We ran HSE06 on Ga2BAs3 (P3m1, trigonal) and found that its calculated minimum vertical band gap is 0.834 eV. We ran HSE06 on BiSbTe3 (R3m) and found that its calculated minimum vertical band gap is 0.325 eV. We ran PBE0@PBE on a two-dimensional crystal of ordered SnSe0.5S1.5 (P-3m1, trigonal) (1-layer-thick film) and found that its calculated minimum vertical band gap is 2.688 eV. When the (100) orthorhombic magnesium silicon nitride surface (Pna21, orthorhombic) (13.2 Å slab) is calculated with HSE06@PBE, the calculated minimum vertical band gap is 3.661 eV. Experiment gives MgSiN2 (Pna21) a smallest direct gap of 6.35 eV (film, optical transmittance). We ran r²SCAN on a (110)-oriented surface of MgO (magnesium oxide) (10.4 Å slab) and found that its calculated minimum vertical band gap is 2.687 eV. As measured, bulk MgO (Fm-3m) has a band gap of 7.7 eV (approximate). When diamond cubic Si (Fd-3m) is calculated with HSE06, the calculated minimum vertical band gap is 3.352 eV. Measurements on it find a smallest direct gap of 3.5 eV (approximate value). We ran HSE06@PBE on the (11-20) wurtzite boron nitride surface (12.8 Å slab) and found that its calculated minimum vertical band gap is 5.776 eV. In the lab, BN (hexagonal (layered), P63/mmc) shows a smallest direct gap of 6.42 eV (film, 300 K, photocurrent excitation spectroscopy). When the (001) rutile tin dioxide surface (6.4 Å slab) is calculated with PBE0@PBE, the calculated minimum vertical band gap is 3.216 eV. As measured, bulk SnO2 (P42/mnm) has a band gap of 3.6 eV (bulk). When the (110) ordered PbS0.25Se0.75 surface (P4/mmm, tetragonal) (6.0 Å slab) is calculated with HSE06, the calculated minimum vertical band gap is 1.896 eV. We ran PBE on the (110) chalcopyrite cadmium tin arsenide surface (6.5 Å slab) and found that its calculated minimum vertical band gap is 0.587 eV. Measurements on bulk CdSnAs2 (chalcopyrite, I-42d) find a band gap of 0.26 eV. When 1T-hafnium disulfide (P-3m1, trigonal) is calculated with PBE0@PBE, the calculated minimum vertical band gap is 3.458 eV. When alpha-platinum dioxide (P-3m1, trigonal) is calculated with r2SCAN+D3(BJ), the calculated minimum vertical band gap is 2.249 eV.